At the PBEsol level, Tl2TeCl4I2 in I4/m shows a computed energy gap of 1.83 eV. According to LDA, triclinic C$_{6}$H$_{7}$FO$_{3}$ in P1 (P = 2 GPa) has a computed energy gap of 4.75 eV. At the HSE06 level, tetragonal Ti$_{3}$Ir in P4/mmm shows a computed energy gap of 0.00 eV. Measurements on Ti3Ir (Pm-3n) find a band gap of 0 eV (a metal, no gap). According to MN12-SX, monoclinic HfNbS$_{4}$ in P2/m has a computed energy gap of 0.00 eV.